DFT results

compound  space group  case  functional  remark  result  experiment
intermetallic Pt$_{3}$Co$_{3}$Ni$_{4}$  P3m1  using the Fe$_{3}$Co$_{3}$Ni$_{4}$ cell parameters  PBEsol  -  average nearest-neighbor distance ⟨d$_{NN}$⟩ 2.374 Å; average nearest-neighbor distance at the 12-coordinate Pt site 2.552 Å  -
ordered Nb$_{1.5}$Ta$_{1.5}$HfC$_{4}$  P2/m  -  HSE12s  -  mean density of states in a window of roughly ±0.4 eV centred on E$_{F}$ 0.256 states/eV per atom  -
HfMo$_{3}$V$_{2}$N$_{6}$ (hafnium molybdenum vanadium nitride)  P3m1  -  PBEsol  -  volume 10 A^3/atom  -
Hf$_{2}$FeSi (hafnium iron silicide)  Pmmn  -  PBEsol  -  mean density of states in a window of roughly ±0.2 eV centred on E$_{F}$ 0.795 states/eV per atom; spin polarization P close to the Fermi level -2.88 %; largest single-site spin moment (m$_{max}$) 0.226 μ_B; structural energy difference relative to the Cmcm form 12.57 meV atom⁻¹  -
MgB4  Pnma  +3.6% biaxial strain in the (001) plane  r²SCAN  doubtful: the gap is so narrow that the bands may be inverted  electron effective mass m* 0.45 m_e  -
Zr$_{4}$NiPt$_{3}$Ge$_{4}$ (zirconium nickel platinum germanide)  Pm  -3% [010] uniaxial strain  PET-OMAD-S (machine-learned potential)  -  volume 16 A^3/atom  -
SiC (carborundum)  P$\bar{4}$m2  +1% (001) biaxial strain  GFN1-xTB (tight binding)  -  volume 11 A^3/atom  unstrained SiC (R3m): volume = 10.35 Å³/atom (diffraction)
AuAgO2  R-3m  -  r²SCAN  doubtful: the cell is unstable against strain in DFT  C$_{11}$ -14.21 GPa; C$_{12}$ 278.2 GPa; C$_{13}$ 105.4 GPa; C$_{33}$ 229.9 GPa; C$_{44}$ 4.61 GPa  -
L1₂-ordered Pt$_{3}$Ag  -  -  LDA  -  Fermi-surface average of v$_{F}$ 4.191 10⁵ m/s  -
In3Ga5Se5S3  P3m1  +0.75% biaxial strain in the (0001) plane  PET-OMat-S+D3(BJ) (machine-learned potential)  -  volume 25 A^3/atom  -
intermetallic V$_{6}$PtAl  Pm$\bar{3}$  -  r2SCAN+SOC  -  mean density of states in a window of roughly ±0.2 eV centred on E$_{F}$ 1.123 states/eV per atom  -
Sr2NiO2Cl2  I4/mmm  no spin  LDA  doubtful: it includes the strain energy of another functional's geometry  energy with respect to the ferromagnetically initialized state 23.93 meV per Ni atom  -
Ti2NiLi5  I4/mmm  -  MACE-MPA-0 (machine-learned potential)  without LO-TO splitting  highest phonon wavenumber at q = 0 (without LO–TO splitting) 395 cm-1  -
SnGe$_{12}$Si  R3m  under 8 GPa  GFN1-xTB (tight binding)  -  calculated energy band gap 0.0 eV  -
Rh4NiFe5  P3m1  -  PET-OMat-S (machine-learned potential)  -  volume 12 A^3/atom  -
VNb2CN2  P-3m1  on the lattice of TaNb2CN2  r²SCAN  -  average nearest-neighbor distance ⟨d$_{NN}$⟩ 2.192 Å; average nearest-neighbor distance at the 6-coordinate V site 2.188 Å  -